Computed values

ZnCdHg4S2Se4 [Cm] | vdW-DF2 | average volume per atom 30.7 Å³/atom
C14H24Sn2 [C2/m, No. 12] | rVV10 | average volume per atom 10.7 Å³/atom
chalcopyrite-type CuPN2, biaxially strained by -1.2% in the (001) plane | GGA-PBEsol | average volume per atom 9.4 Å³/atom
4H-Ge [P63/mmc] | PET-OMat-S (machine-learned potential) | average volume per atom 24.0 Å³/atom; vs observed: Ge (Fd-3m): volume 22.63 Å³/atom (diffraction)
Ti4Si3Ge [P2/m], +3% uniaxial strain along [100] | PET-OMAD-S (machine-learned potential) | average volume per atom 14.7 Å³/atom
NbRuSi [P-62m, No. 189] | GGA-PBEsol | average volume per atom 14.5 Å³/atom
Mg2SiO4 [P-3m1, No. 164], -2.25% [1-100] uniaxial strain | r2SCAN meta-GGA | average volume per atom 10.3 Å³/atom; vs observed: unstrained Mg2SiO4 (Pnma): volume 10.37 Å³/atom (diffraction)
Ca2Ag7AuP4 [Pm, No. 6] | SevenNet-l3i5 (machine-learned potential) | average volume per atom 19.2 Å³/atom
C2Cl16Si6 [P-1, No. 2], at a pressure of 1.5 GPa | r²SCAN+D3(BJ) | average volume per atom 22.3 Å³/atom
Sr6TeS4Se [C2/m], at 1.5 GPa | PET-OMat-S (machine-learned potential) | average volume per atom 29.1 Å³/atom
Fe3Pd3Mn2 [Pmmm] | r2SCAN meta-GGA (remark: not the ground state) | average volume per atom 14.1 Å³/atom
Zn3BN3 [P4/mmm] | GGA-PBEsol | average volume per atom 10.3 Å³/atom